First-principles data

When Ta3Al4 [I4/mmm] is calculated with DFT-PBEsol, the mean atomic volume is 17 Å3/atom.

We ran DFT-r2SCAN on Cu2Sc3AlO8 [R-3m] and found that its mean atomic volume is 11 Å3/atom.

When C22H18Cl2N2Pd [P-1] (P = 4 GPa) is calculated with rVV10, the mean atomic volume is 9 Å3/atom. In experiments on C22H18Cl2N2Pd (P-1) at ambient pressure, the volume is 10.53 Å³/atom (200 K, diffraction).

We ran DFT-PBEsol on Ir3Sn4 [C2/m] (uniaxially strained by -2.4% along [100]) and found that its mean atomic volume is 20 Å3/atom.

When ordered CuTe0.25Se0.25S1.5 [P1] is calculated with DFT-r2SCAN, the mean atomic volume is 20 Å3/atom.

When Cs3ReH6 [Fm-3m] is calculated with DFT-r2SCAN, the mean atomic volume is 20 Å3/atom.

When WMn2B4 [Immm] (+4.5% (010) biaxial strain) is calculated with DFT-PBEsol, the mean atomic volume is 9 Å3/atom.

When Cs2RbKCd4Sb4 [C2/m] (at 6 GPa) is calculated with DFT-r2SCAN (remark: doubtful: the cell's symmetry or starting geometry may have kept it from a lower structure), the mean atomic volume is 29 Å3/atom.

We ran DFT-r2SCAN on LaSn2BiO6 [R-3] and found that its mean atomic volume is 17 Å3/atom.

When CrS [P63/mmc] (+2.4% biaxial strain in the (0001) plane) is calculated with BEEF-vdW, the mean atomic volume is 15 Å3/atom. In the lab, unstrained CrS (P63/mmc) shows a volume of 14.81 Å³/atom (diffraction).

We ran DFT-PBEsol on CaMnSb2 [P4/nmm] (+1.5% (001) biaxial strain) and found that its mean atomic volume is 24 Å3/atom.

We ran PET-OMat-S (machine-learned potential) on FePd2Ni [P2/m] (P = 12 GPa) and found that its mean atomic volume is 13 Å3/atom.